{"compound": "Ga₃InN₄", "space_group": "Cm, No. 8", "method": "PBEsol", "unit-cell parameter a [angstrom]": 12.06, "lattice constant b [angstrom]": 3.263, "unit-cell edge length c [angstrom]": 5.674, "D_calc [g/cm³]": 6.391, "mean distance to the closest neighbouring atom [angstrom]": 1.967, "mean separation ⟨d⟩ between indium and its 4 closest neighbors [angstrom]": 2.106}
{"compound": "Cu₂LiP₂", "space_group": "I4/mmm, No. 139", "experimental value": "a = 3.887, c = 9.55 Å (diffraction)", "method": "PBE", "unit-cell parameter a [angstrom]": 3.911, "unit-cell edge length c [angstrom]": 9.557, "D_calc [g/cm³]": 4.453, "mean distance to the closest neighbouring atom [angstrom]": 2.399, "shortest interatomic contact [angstrom]": 2.159}
{"compound": "W₄SSe₇", "space_group": "P3m1, No. 156", "system": "Ga_W center (site 1 of 4), 1 in 12", "method": "PBE+D3(BJ)", "unit-cell parameter a [angstrom]": 3.289, "unit-cell edge length c [angstrom]": 25.34, "average nearest-neighbor distance at the 6-coordinate dopant site [angstrom]": 2.611, "ΔV_atom/V_atom [%]": 1.202}
{"compound": "PbAu₂P₂", "space_group": "Cmcm, No. 63", "experimental value": "a = 3.236, b = 11.371, c = 11.218 Å (diffraction, on the paper's own axes)", "method": "PBEsol", "unit-cell parameter a [angstrom]": 3.225, "lattice constant b [angstrom]": 11.39, "unit-cell edge length c [angstrom]": 11.21}
{"compound": "WTaS₄", "space_group": "P6̄m2, No. 187", "system": "vanadium atom occupying a Ta lattice site, 1 in 4", "method": "PBE+D3(BJ)", "unit-cell parameter a [angstrom]": 3.209, "unit-cell edge length c [angstrom]": 11.99, "average nearest-neighbor distance at the 6-coordinate dopant site [angstrom]": 2.382, "ΔV_atom/V_atom [%]": -1.461}
{"compound": "TiBaO₃", "space_group": "Amm2, No. 38", "system": "Sr_Ba center, 1 in 8", "method": "LDA", "unit-cell parameter a [angstrom]": 3.918, "lattice constant b [angstrom]": 5.570, "unit-cell edge length c [angstrom]": 5.579, "average nearest-neighbor distance at the 12-coordinate dopant site [angstrom]": 2.752, "ΔV_atom/V_atom [%]": -0.800}
{"compound": "Cd₄CaBaSb₄", "space_group": "P2/m, No. 10", "system": "Ga_Cd center (7-fold site), 25% Ga", "method": "PBE", "unit-cell parameter a [angstrom]": 7.700, "lattice constant b [angstrom]": 4.954, "unit-cell edge length c [angstrom]": 8.179, "average nearest-neighbor distance at the 7-coordinate dopant site [angstrom]": 3.113, "ΔV_atom/V_atom [%]": -0.855}
{"compound": "TiZrN₂", "space_group": "Pm, No. 6", "system": "Hf_Ti center (site 1 of 3), 1 in 6", "method": "PBE", "unit-cell parameter a [angstrom]": 4.473, "lattice constant b [angstrom]": 4.472, "unit-cell edge length c [angstrom]": 7.070, "average nearest-neighbor distance at the 6-coordinate dopant site [angstrom]": 2.239, "ΔV_atom/V_atom [%]": 1.397}
{"compound": "Ru₃Ta", "space_group": "Pm3̄m, No. 221", "method": "PBE", "unit-cell parameter a [angstrom]": 3.897}
{"compound": "V5B2Si", "space_group": "I4/mcm", "system": "C substituting for B, 12.5% C", "method": "r²SCAN", "unit-cell parameter a [angstrom]": 5.742, "unit-cell edge length c [angstrom]": 10.69, "mean shortest interatomic distance from the doping site [angstrom]": 1.880, "ΔV_atom/V_atom [%]": -0.739}
{"compound": "VTiO₄", "space_group": "I4̄m2, No. 119", "method": "PBEsol", "unit-cell parameter a [angstrom]": 3.743, "unit-cell edge length c [angstrom]": 9.364, "D_calc [g/cm³]": 4.122, "mean distance to the closest neighbouring atom [angstrom]": 1.909, "mean separation ⟨d⟩ between titanium and its 6 closest neighbors [angstrom]": 1.946}
{"compound": "Zn₂NiPd", "space_group": "Pmmm, No. 47", "system": "Au_Pd center, 1 in 8", "method": "PBE", "unit-cell parameter a [angstrom]": 2.823, "lattice constant b [angstrom]": 3.362, "unit-cell edge length c [angstrom]": 5.643, "average nearest-neighbor distance at the 12-coordinate dopant site [angstrom]": 2.737, "ΔV_atom/V_atom [%]": 0.808}
{"compound": "InSbSeTe2", "space_group": "R3m", "method": "PBE+D3(BJ)", "unit-cell parameter a [angstrom]": 4.179, "unit-cell edge length c [angstrom]": 28.64, "D_calc [g/cm³]": 6.562, "mean distance to the closest neighbouring atom [angstrom]": 2.921, "mean interlayer distance [angstrom]": 9.548}
{"compound": "GeSi₇", "space_group": "Pm, No. 6", "method": "PBEsol", "unit-cell parameter a [angstrom]": 7.721, "lattice constant b [angstrom]": 3.866, "unit-cell edge length c [angstrom]": 10.91}
{"compound": "CuTi", "space_group": "Amm2, No. 38", "system": "Zr_Ti center (site 3 of 3), 16.7% Zr", "method": "PBE", "unit-cell parameter a [angstrom]": 4.479, "lattice constant b [angstrom]": 2.800, "unit-cell edge length c [angstrom]": 14.49, "average nearest-neighbor distance at the 12-coordinate dopant site [angstrom]": 2.837, "ΔV_atom/V_atom [%]": 3.615}
{"compound": "Ga4AlP5", "space_group": "R3m", "system": "Si substituting for P (site 1 of 5), 6.67% Si", "method": "LDA", "unit-cell parameter a [angstrom]": 3.832, "unit-cell edge length c [angstrom]": 46.80, "average nearest-neighbor distance at the 4-coordinate dopant site [angstrom]": 2.351, "ΔV_atom/V_atom [%]": 0.491}
{"compound": "Cd₂AgCCl", "space_group": "P4mm, No. 99", "system": "N_C center, 1 in 8", "method": "PBE", "unit-cell parameter a [angstrom]": 4.646, "unit-cell edge length c [angstrom]": 4.435, "average nearest-neighbor distance at the 6-coordinate dopant site [angstrom]": 2.315, "ΔV_atom/V_atom [%]": 0.532}
{"compound": "chalcopyrite GaAgSe₂", "experimental value": "a = 5.992, c = 10.886 Å (chalcopyrite)", "method": "PBEsol", "unit-cell parameter a [angstrom]": 5.922, "unit-cell edge length c [angstrom]": 11.09}
{"compound": "Zn₂CdMgS₄", "space_group": "P3m1, No. 156", "method": "r²SCAN", "unit-cell parameter a [angstrom]": 3.936, "unit-cell edge length c [angstrom]": 12.96}
{"compound": "NaH", "space_group": "I4/mmm, No. 139", "system": "under +1% of biaxial strain in the (001) plane", "method": "PBE", "unit-cell parameter a [angstrom]": 3.455, "unit-cell edge length c [angstrom]": 4.797}
{"compound": "Cr₂CuS₄", "space_group": "I4₁/amd, No. 141", "method": "PBEsol", "unit-cell parameter a [angstrom]": 6.845, "unit-cell edge length c [angstrom]": 9.681}
{"compound": "Ga₂CS", "space_group": "R3m, No. 160", "method": "PBEsol", "remark": "doubtful", "unit-cell parameter a [angstrom]": 3.468}
{"compound": "GeBi₂Te₄", "space_group": "R3̄m, No. 166", "experimental value": "a = 4.324, c = 41.38 Å (hexagonal), density = 7.54 g/cm³ (hexagonal)", "method": "rev-vdW-DF2", "unit-cell parameter a [angstrom]": 4.362, "unit-cell edge length c [angstrom]": 41.41, "D_calc [g/cm³]": 7.306, "mean distance to the closest neighbouring atom [angstrom]": 3.050, "mean interlayer distance [angstrom]": 13.80}
{"compound": "TiSiO4", "space_group": "I-4", "system": "Al substituting for Si, 1 in 4", "method": "PBE", "unit-cell parameter a [angstrom]": 5.690, "unit-cell edge length c [angstrom]": 8.047, "average nearest-neighbor distance at the 4-coordinate dopant site [angstrom]": 1.767, "ΔV_atom/V_atom [%]": 2.824}
{"compound": "Hg₂CdSeTe₂", "space_group": "P3m1, No. 156", "system": "N_Se center, 1 in 4", "method": "r²SCAN", "unit-cell parameter a [angstrom]": 4.434, "unit-cell edge length c [angstrom]": 11.12, "average nearest-neighbor distance at the 4-coordinate dopant site [angstrom]": 2.206, "ΔV_atom/V_atom [%]": -5.200}
{"compound": "ZrHfSe₄", "space_group": "P3̄m1, No. 164", "method": "PBE+D3(BJ)", "unit-cell parameter a [angstrom]": 3.725, "unit-cell edge length c [angstrom]": 24.24}
{"compound": "CdZnTe2", "space_group": "P1", "system": "Al substituting for Zn (site 2 of 2), 1 in 8", "method": "r²SCAN", "unit-cell parameter a [angstrom]": 4.454, "lattice constant b [angstrom]": 7.779, "unit-cell edge length c [angstrom]": 7.861, "average nearest-neighbor distance at the 4-coordinate dopant site [angstrom]": 2.674, "ΔV_atom/V_atom [%]": 1.258}
{"compound": "Al₅Ga₃P₄Sb₄", "space_group": "R3m, No. 160", "method": "PBE", "unit-cell parameter a [angstrom]": 4.142, "unit-cell edge length c [angstrom]": 81.57}
{"compound": "InAuO₂", "space_group": "R3̄m, No. 166", "method": "r²SCAN", "unit-cell parameter a [angstrom]": 3.325, "unit-cell edge length c [angstrom]": 18.58, "D_calc [g/cm³]": 9.630, "mean distance to the closest neighbouring atom [angstrom]": 2.085, "shortest interatomic contact [angstrom]": 2.052}
{"compound": "GaS", "space_group": "R-3m", "experimental value": "a = 3.605, c = 23.45 Å (3-layer polytype, powder X-ray diffraction); GaS (P63/mmc): density = 3.86 g/cm³ (298 K)", "method": "PBE+D3(BJ)", "unit-cell parameter a [angstrom]": 3.617, "unit-cell edge length c [angstrom]": 23.08, "D_calc [g/cm³]": 3.879, "mean distance to the closest neighbouring atom [angstrom]": 2.358, "mean interlayer distance [angstrom]": 7.693}
{"compound": "Al₇InSr₂", "space_group": "C222, No. 21", "system": "Ba_Sr center, 16.7% Ba", "method": "r²SCAN", "unit-cell parameter a [angstrom]": 6.422, "lattice constant b [angstrom]": 11.28, "unit-cell edge length c [angstrom]": 6.405, "average nearest-neighbor distance at the 16-coordinate dopant site [angstrom]": 3.553, "ΔV_atom/V_atom [%]": 0.768}
{"compound": "Ga₄TeSeS₂", "space_group": "P3m1, No. 156", "system": "Si_Ga center (site 4 of 4), 1 in 16", "method": "PBE+D3(BJ)", "unit-cell parameter a [angstrom]": 3.784, "unit-cell edge length c [angstrom]": 15.80, "average nearest-neighbor distance at the 4-coordinate dopant site [angstrom]": 2.289, "ΔV_atom/V_atom [%]": -0.467}